DFT results

When Ga2AlN3 [Cc] is calculated with HSEsol, the computed max. energy gap near EF is 3.919 eV and the computed HOMO-LUMO energy gap ΔEHL is 3.919 eV. As measured, Ga2AlN3 (alloy, P63mc) has a band gap of 4.09 eV (film, photoluminescence peak).
When a neutral V_Co center (next to 4 B, 4 Co and 7 Fe) in Co3Fe5B4 [Cm] (36-atom simulation cell) is calculated with PBEsol, the mean density of states in a window of roughly ±0.4 eV centred on EF is 0.833 states/eV per atom, the spin polarisation near the Fermi level is -19.61 %, the net spin magnetisation per cell is 33.53 Bohr magnetons and the largest local spin magnetic moment μ_spin is 2.145 Bohr magnetons.
We ran mBEEF on a Ca_K center in Ta2LaKO6 [Fm-3m] (sublattice concentration 1/4) (remark: doubtful: it includes the strain energy of another functional's geometry) and found that its substitution energy is -0.07 eV.
We ran r²SCAN on a B_N center in NiCaN [P42/mmc] (sublattice concentration 1/8) and found that its mean density of states in a window of roughly ±0.4 eV centred on EF is 0.401 states/eV per atom.
We ran r²SCAN on an Au_Pd center (site 3 of 3) in In6Pd5 [C2/m] (sublattice concentration 1/15) (remark: doubtful) and found that its substitution energy is 0.98 eV.
We ran BEEF-vdW on an Ag_Cu center in CuNaKAs [P21/m] (sublattice concentration 1/8) (remark: doubtful: it includes the strain energy of another functional's geometry) and found that its substitution energy is -0.01 eV.
When a neutral V_C center (site 2 of 2) in Si8C7Ge [F-43m] (64-atom simulation cell) is calculated with LC-ωPBE, the largest local spin magnetic moment μ_spin is 0.000 Bohr magnetons.
When the (100) surface of RuRh2Pt [I4/mmm] (7.6 Å film) is calculated with HSE06, the E_vac − EF is 5.30 eV.